{"compound": "NbWS2Se2", "space_group": "P-6m2", "system": "+3% biaxial strain in the (0001) plane", "method": "rVV10", "density of electronic states g(E) within roughly 0.2 eV on either side of the Fermi level [states/eV per atom]": 0.462}
{"compound": "HfZr2TiO8", "space_group": "Cm", "system": "at 12 GPa", "method": "DFT (PBE)", "hole effective mass (harmonic mean over directions) [m_0]": 2.646}
{"compound": "antifluorite Li2Te", "system": "at 1.5 GPa", "method": "PET-OMat-S (machine-learned potential)", "average volume per atom [Å3/atom]": 21.8, "experiment": "Li2Te (Fm-3m) at ambient pressure: volume = 22.93 Å³/atom (diffraction)"}
{"compound": "MnPd2", "space_group": "Pnma, no. 62", "method": "DFT (PBEsol)", "magnetization M [μB per atom]": 0.00}
{"compound": "Fe3NiP4", "space_group": "Pm, no. 6", "system": "+1.5% uniaxial strain along [100]", "method": "optB88-vdW", "density of electronic states g(E) within roughly 0.2 eV on either side of the Fermi level [states/eV per atom]": 0.394, "strain energy per atom [meV atom⁻¹]": 2.598, "uniaxial stress (tension positive) [GPa]": 4.682}
{"compound": "AuGaS2", "space_group": "P3m1", "method": "DFT (PBEsol)", "cell length c [Å]": 6.577}
{"compound": "ZrSe2", "system": "sheet", "method": "DFT-LDA", "remark": "doubtful: the gap is so narrow that the bands may be inverted", "electron effective mass m* [m_0]": 0.31}
{"compound": "ilmenite NiTiO3", "space_group": "R-3, no. 148", "system": "+1.2% biaxial strain in the (0001) plane", "method": "DFT (PBE)", "magnetization M [μB per atom]": 0.40, "experiment": "unstrained NiTiO3 (R-3): saturation moment per atom = 0.446 μB (in a saturating field, 1.5 K, pulsed-field magnetisation)"}
{"compound": "YScGaN3", "space_group": "Imm2, no. 44", "method": "PET-OMat-S (machine-learned potential)", "lowest optical-branch frequency at the BZ center (negative for an imaginary mode) [cm-1]": -171.1}
{"compound": "Pt10In2CS", "space_group": "Pmmm, no. 47", "method": "DFT (PBE)", "density of electronic states g(E) within roughly 0.4 eV on either side of the Fermi level [states/eV per atom]": 0.393}
{"compound": "InGa4As5", "space_group": "I-4, no. 82", "method": "HSE06@PBE", "calculated direct gap E_g,dir [eV]": 0.961, "experiment": "Ga0.8In0.2As (alloy, F-43m): band gap = 1.13 eV (film, 300 K, direct, epitaxial single crystal on (100) GaAs, n = 1e17 to 1e18 cm-3, electroreflectance)"}
{"compound": "PbGa4", "space_group": "P4/nbm, no. 125", "method": "AM05", "density of electronic states g(E) within roughly 0.2 eV on either side of the Fermi level [states/eV per atom]": 0.453}